DFT results

We ran DFT (PBEsol) on Cr3Fe2Ni2 (Imm2) (at 15 GPa) (remark: doubtful) and found that its a is 2.348 Å, its unit cell dimension b is 3.551 Å, its c lattice constant is 17.01 Å, its density ρ is 9.020 g cm⁻³, its mean NN distance is 2.348 Å and its average of the 12 shortest interatomic distances from the Cr site is 2.440 Å.

We ran DFT (r2SCAN) on monoclinic Fe₅CoNi intermetallic (Cm) (biaxially strained by -1.5% in the (100) plane) and found that its a is 9.216 Å, its unit cell dimension b is 2.799 Å, its c lattice constant is 6.244 Å, its density ρ is 8.291 g cm⁻³, its mean NN distance is 2.433 Å and its shortest Ni–neighbor distance in the first coordination shell is 2.446 Å.

We ran hybrid DFT (HSE06) on BaSr2CaS4 (Cmmm) (-2% biaxial strain in the (001) plane) and found that its a is 8.392 Å, its unit cell dimension b is 11.86 Å, its c lattice constant is 4.332 Å, its density ρ is 3.705 g cm⁻³, its mean NN distance is 2.925 Å and its shortest Ba–neighbor distance in the first coordination shell is 3.078 Å.

We ran DFT (r2SCAN) on trigonal Ni₃CuAl₂ intermetallic (P3m1) and found that its a is 2.635 Å, its c lattice constant is 11.78 Å, its density ρ is 6.879 g cm⁻³ and its mean NN distance is 2.451 Å.

We ran DFT (r2SCAN) on orthorhombic TaCo₆Si₅ (tantalum cobalt silicide) (Cmmm) (external pressure of 6 GPa) and found that its a is 4.034 Å, its unit cell dimension b is 12.17 Å, its c lattice constant is 5.272 Å, its density ρ is 8.659 g cm⁻³, its mean NN distance is 2.351 Å and its average of the 14 shortest interatomic distances from the Ta site is 2.612 Å.

We ran DFT (PBEsol) on orthorhombic Co₃PdPt₂ intermetallic (Amm2) (in the ferromagnetic phase) and found that its a is 4.242 Å, its unit cell dimension b is 2.667 Å, its c lattice constant is 13.65 Å, its density ρ is 14.48 g cm⁻³ and its mean NN distance is 2.568 Å.

We ran DFT (r2SCAN) on hexagonal Ba₃C₃N₃Rh (P6₃/m) (external pressure of 4 GPa) and found that its a is 9.069 Å, its c lattice constant is 5.682 Å, its density ρ is 4.866 g cm⁻³, its mean NN distance is 1.730 Å, its shortest C–neighbor distance in the first coordination shell is 1.228 Å and its maximum distance from C to its first-shell neighbors is 1.228 Å. When Ba3C3N3Rh (P63/m) at ambient pressure is measured, a = 9.233, c = 5.816 Å (293 K, synchrotron powder diffraction).

When tetragonal Hg₂InLiS₂Se₂ (P-4) (biaxially strained by +2% in the (001) plane) is calculated with DFT (r2SCAN), the a is 6.033 Å, the c lattice constant is 11.55 Å, the density ρ is 5.887 g cm⁻³, the mean NN distance is 2.522 Å, the shortest In–neighbor distance in the first coordination shell is 2.497 Å and the maximum distance from In to its first-shell neighbors is 2.598 Å.

We ran HSE06+D3 on cubic Rn (Fm-3m) and found that its a is 6.757 Å, its density ρ is 4.780 g cm⁻³ and its mean NN distance is 4.778 Å.

We ran hybrid DFT (HSE06) on monoclinic F₆InSb (C2/m) (uniaxial [100] strain of +1.5%) and found that its a is 10.46 Å, its unit cell dimension b is 6.027 Å, its c lattice constant is 6.010 Å, its density ρ is 3.785 g cm⁻³, its mean NN distance is 2.099 Å and its shortest In–neighbor distance in the first coordination shell is 2.087 Å.

We ran DFT (r2SCAN) on orthorhombic BaAu intermetallic (Pnma) (uniaxial [010] strain of +1.5%) and found that its a is 8.290 Å, its unit cell dimension b is 5.069 Å, its c lattice constant is 6.366 Å, its density ρ is 8.299 g cm⁻³, its mean NN distance is 3.284 Å and its shortest Ba–neighbor distance in the first coordination shell is 3.404 Å. Measurements on BaAu (Pnma) find a = 8.331, b = 4.931, c = 6.393 Å (diffraction, on the paper's own axes).

When NbPt3S8 (P-3m1) is calculated with r2SCAN+D3(BJ), the a is 3.507 Å, the c lattice constant is 21.42 Å, the density ρ is 6.802 g cm⁻³, the mean NN distance is 2.408 Å, the shortest Pt–neighbor distance in the first coordination shell is 2.376 Å and the maximum distance from Pt to its first-shell neighbors is 2.380 Å.

We ran DFT (r2SCAN) on ZrSi2 (Cmcm) (+1.5% uniaxial strain along [100]) and found that its a is 3.743 Å, its unit cell dimension b is 14.80 Å, its c lattice constant is 3.654 Å, its density ρ is 4.836 g cm⁻³, its mean NN distance is 2.580 Å and its shortest Zr–neighbor distance in the first coordination shell is 2.733 Å. Experiment gives ZrSi2 (Cmcm) a = 3.697, b = 14.74, c = 3.666 Å (powder, Debye-Scherrer X-ray diffraction, on the paper's own axes). Experiment gives unstrained ZrSi2 (orthorhombic, Cmcm) a density of 4880 kg/m³.

When orthorhombic CGe₃Sn (Imm2) is calculated with DFT (r2SCAN), the a is 3.245 Å, the unit cell dimension b is 21.92 Å, the c lattice constant is 5.262 Å, the density ρ is 6.186 g cm⁻³ and the mean NN distance is 2.272 Å.

We ran DFT (r2SCAN) on monoclinic HfNbCoSi₂ (hafnium niobium cobalt silicide) (C2/m) and found that its a is 9.624 Å, its unit cell dimension b is 3.817 Å, its c lattice constant is 9.189 Å, its density ρ is 8.729 g cm⁻³, its mean NN distance is 2.404 Å and its lattice angle β of the conventional cell is 119.4 degrees.

When monoclinic GaIn₃N₂Sb₂ (Pm) is calculated with DFT (r2SCAN), the a is 5.810 Å, the unit cell dimension b is 3.265 Å, the c lattice constant is 8.967 Å, the density ρ is 6.697 g cm⁻³, the mean NN distance is 2.269 Å and the lattice angle β of the conventional cell is 91.59 degrees.

When ZrSn2PtSe8 (P2/m) (at 1 GPa) is calculated with HSE06+D3, the a is 6.091 Å, the unit cell dimension b is 7.419 Å, the c lattice constant is 6.543 Å, the density ρ is 6.489 g cm⁻³, the mean NN distance is 2.581 Å and the shortest Se–neighbor distance in the first coordination shell is 2.487 Å.

When tetragonal Ag₂TlInS₄ (silver thallium indium sulfide) (I-4) is calculated with DFT (r2SCAN), the a is 5.909 Å, the c lattice constant is 11.52 Å, the density ρ is 5.478 g cm⁻³ and the mean NN distance is 2.511 Å.

When tetragonal Ge₂SeTe (P4/mmm) (uniaxial [110] strain of +1%) is calculated with r2SCAN+rVV10, the a is 4.108 Å, the c lattice constant is 5.782 Å, the density ρ is 5.989 g cm⁻³, the mean NN distance is 2.890 Å, the shortest Te–neighbor distance in the first coordination shell is 2.890 Å and the maximum distance from Te to its first-shell neighbors is 2.919 Å.

When monoclinic AlNi intermetallic (C2/m) (biaxially strained by -1.5% in the (001) plane) is calculated with DFT (r2SCAN), the a is 11.35 Å, the unit cell dimension b is 3.891 Å, the c lattice constant is 6.607 Å, the density ρ is 5.753 g cm⁻³, the mean NN distance is 2.380 Å and the shortest Ni–neighbor distance in the first coordination shell is 2.341 Å. Experimentally, unstrained AlNi (B2, Pm-3m) has a density of 5.9 g/cm³.

When tetragonal NbMoAl₆ intermetallic (P4/mmm) (uniaxial [001] strain of -4.5%) is calculated with DFT (r2SCAN), the a is 3.848 Å, the c lattice constant is 8.064 Å, the density ρ is 4.877 g cm⁻³, the mean NN distance is 2.721 Å, the shortest Mo–neighbor distance in the first coordination shell is 2.721 Å and the maximum distance from Mo to its first-shell neighbors is 2.761 Å.

We ran DFT (PBEsol) on tetragonal MnFe₂PtNi₂ intermetallic (P4mm) (remark: doubtful) and found that its a is 2.617 Å, its c lattice constant is 10.46 Å, its density ρ is 11.11 g cm⁻³, its mean NN distance is 2.504 Å, its shortest Pt–neighbor distance in the first coordination shell is 2.617 Å and its maximum distance from Pt to its first-shell neighbors is 2.682 Å.

When orthorhombic AlIn₄P₃Sb₂ (Imm2) (external pressure of 8 GPa) is calculated with hybrid DFT (HSE06), the a is 4.139 Å, the unit cell dimension b is 4.168 Å, the c lattice constant is 29.21 Å, the density ρ is 5.422 g cm⁻³, the mean NN distance is 2.509 Å and the shortest P–neighbor distance in the first coordination shell is 2.366 Å.

When tetragonal Al₂PSb (I-42d) is calculated with hybrid DFT (HSE06), the a is 5.820 Å, the c lattice constant is 11.55 Å, the density ρ is 3.509 g cm⁻³, the mean NN distance is 2.456 Å, the shortest P–neighbor distance in the first coordination shell is 2.392 Å and the maximum distance from P to its first-shell neighbors is 2.392 Å.

We ran DFT (r2SCAN) on monoclinic AgCuZn₄ intermetallic (C2/m) (biaxially strained by -3% in the (100) plane) and found that its a is 9.324 Å, its unit cell dimension b is 3.307 Å, its c lattice constant is 5.615 Å, its density ρ is 8.713 g cm⁻³, its mean NN distance is 2.594 Å and its shortest Zn–neighbor distance in the first coordination shell is 2.573 Å.

We ran DFT (r2SCAN) on trigonal C₂Si₃Sn (P3m1) (external pressure of 8 GPa) and found that its a is 3.403 Å, its c lattice constant is 17.27 Å, its density ρ is 4.353 g cm⁻³, its mean NN distance is 1.988 Å, its shortest C–neighbor distance in the first coordination shell is 1.844 Å and its maximum distance from C to its first-shell neighbors is 2.177 Å.

When tetragonal Pd₇In intermetallic (I4/mmm) (external pressure of 7.5 GPa) is calculated with DFT (r2SCAN), the a is 3.901 Å, the c lattice constant is 15.67 Å, the density ρ is 11.98 g cm⁻³, the mean NN distance is 2.747 Å, the shortest In–neighbor distance in the first coordination shell is 2.758 Å and the maximum distance from In to its first-shell neighbors is 2.779 Å.

We ran DFT (r2SCAN) on Pd2AlSn (P21/c) and found that its a is 7.036 Å, its unit cell dimension b is 6.610 Å, its c lattice constant is 5.971 Å, its density ρ is 8.576 g cm⁻³, its mean NN distance is 2.562 Å and its lattice angle β of the conventional cell is 90.16 degrees.

When Mg3Y2CuAu (C2) (Amm2 order) is calculated with DFT (PBEsol), the a is 4.422 Å, the unit cell dimension b is 20.47 Å, the c lattice constant is 3.503 Å, the density ρ is 5.354 g cm⁻³ and the mean NN distance is 2.857 Å.

When triclinic C₂₀H₁₆ (P-1) (external pressure of 4.5 GPa) is calculated with HSE06+D3, the a is 7.097 Å, the unit cell dimension b is 7.224 Å, the c lattice constant is 11.58 Å, the density ρ is 1.561 g cm⁻³, the mean NN distance is 1.138 Å and the shortest C–neighbor distance in the first coordination shell is 1.062 Å. When C20H16 (P-1) is measured, a = 7.632, b = 7.818, c = 12.445 Å (single crystal, 143 K, single-crystal X-ray diffraction, on the paper's own axes).

We ran hybrid DFT (HSE06) on rhombohedral CdGaSSb (R3m) and found that its a is 4.269 Å, its c lattice constant is 20.77 Å, its density ρ is 5.104 g cm⁻³ and its mean NN distance is 2.480 Å.

We ran DFT (r2SCAN) on antiperovskite InNSc₃ (Pm-3m) (external pressure of 1.5 GPa) and found that its a is 4.444 Å, its density ρ is 4.988 g cm⁻³, its mean NN distance is 2.406 Å, its shortest Sc–neighbor distance in the first coordination shell is 2.222 Å, its maximum distance from Sc to its first-shell neighbors is 2.222 Å and its volumetric strain is -1.281 %. In experiments on InNSc3 (cubic, Pm-3m) at ambient pressure, a = 4.448 Å.